Measurements on KLiSO4 (P63) find a volume of 14.12 Å³/atom (diffraction). At the r²SCAN level, hexagonal KLiSO4 shows a cell volume per atom of 14 Å³ per atom.

According to HSE, CoF4 (No. 109) has a calculated band gap of 3.2 eV.

According to r²SCAN+rVV10, Bi6Cr2O15 (No. 37) has a D_calc of 7.48 g cm⁻³, a decomposition energy (negative if stable) of -34 meV/atom and an atomization energy per atom of 4.45 eV/atom.

At the r²SCAN+U level, LiBe2FeO4 (No. 166) (remark: the magnetic order is undecided) shows a net magnetic moment μ of 0.6 μB/atom.

According to GGA-PBE, PrSiB3 (No. 141) has a ΔHf of -0.5 eV/atom.

At the r²SCAN+U+rVV10 level, Cs2VCl5 (P4/mmm) shows a D_calc of 3.18 g cm⁻³.

According to PBE+U, AlCr2WO8 (Imm2) has a D_calc of 5.99 g cm⁻³.

When PbClF (P4/nmm) is measured, the band gap is 5.2 eV (single crystal, reflection spectroscopy). According to HSE, matlockite (PbClF) (P4/nmm) has a calculated smallest direct band-gap energy Eg,dir of 4.57 eV.

According to r²SCAN+rVV10, Cr2OCl2 (No. 12) has a ΔHf of -1.5 eV/atom.

According to r²SCAN, RbAu (No. 225) has a net magnetic moment μ of 0.0 μB/atom.

At the HSEsol level, KSc2InTe4 (C2/m) shows a calculated smallest direct band-gap energy Eg,dir of 1.17 eV, a D_calc of 5.12 g cm⁻³ and a decomposition energy (negative if stable) of 14 meV/atom.

At the r²SCAN level, RhIr3Ge2Si2 (No. 6) shows a ΔHf of -0.6 eV/atom.

Experimentally, Ca3N2 (Ia-3) has a formation enthalpy of -436.4 kJ/mol (298 K). According to r²SCAN, Ca3N2 (F-43m) has a ΔHf of -0.8 eV/atom.

According to r²SCAN+rVV10, BiSiS3 (No. 7) has a net magnetic moment μ of 0.0 μB/atom.

According to r²SCAN+rVV10, Cs3PdPb5Te (No. 11) (treated as non-magnetic) has a ΔHf of -0.5 eV/atom.

When CaF2 (Fm-3m) is measured, the band gap is 12.0 eV. According to HSE, CaF2 (Fm-3m) has a calculated band gap of 9.5 eV.